Calculations on Ca2PbF6 (P-3m1) (+1% (11-20) biaxial strain) with HSE06@PBE yield a theoretical min. direct gap of 6.299 eV.
With GGA-PBEsol, we obtain for OsPSb (Pmn21) (on the lattice of OsPAs) a theoretical min. direct gap of 1.136 eV.
Calculations on ZnPtF6 (R-3) with GW (G0W0@PBE) yield a theoretical min. direct gap of 5.125 eV.
Calculations on BaCaF4 (P4/mmm) with HSE06@PBE yield a theoretical min. direct gap of 8.544 eV.
With HSE06@PBE, we obtain for a sheet of BiSbTe3 (+0.75% biaxial strain in its plane) a theoretical min. direct gap of 1.398 eV.
Calculations on CdMgSSe (P3m1) with DFT-LDA yield a theoretical min. direct gap of 0.933 eV.
With HSE06@PBE, we obtain for CuAu-ordered GaAlN2 (+1% (001) biaxial strain) a theoretical min. direct gap of 3.891 eV.
With DFT-LDA, we obtain for InAlN2 (P3m1) (on the lattice of GaAlN2) a theoretical min. direct gap of 1.002 eV. Measurements on Al0.5In0.5N (alloy, wurtzite, P63mc) find an optical gap of 2.56 eV (film, sputtered on sapphire, degenerate n-type 10^20-10^21 cm-3, Burstein-Moss shifted).
Calculations on MgZr2O5 (Cmcm) (at p = 5 GPa) with HSE yield a theoretical min. direct gap of 6.262 eV.
With r²SCAN, we obtain for Ga4PAs3 (Pmm2) a theoretical min. direct gap of 1.236 eV. As measured, Ga4PAs3 (alloy, F-43m) has a band gap of 1.72 eV (film, photoluminescence).
With HSE06@PBE, we obtain for Mo4SeTe7 (P3m1) (+1% uniaxial deformation along [1-100], cell otherwise fixed) a theoretical min. direct gap of 1.064 eV.
With HSEsol, we obtain for YHF2 (P4/mmm) a theoretical min. direct gap of 5.561 eV.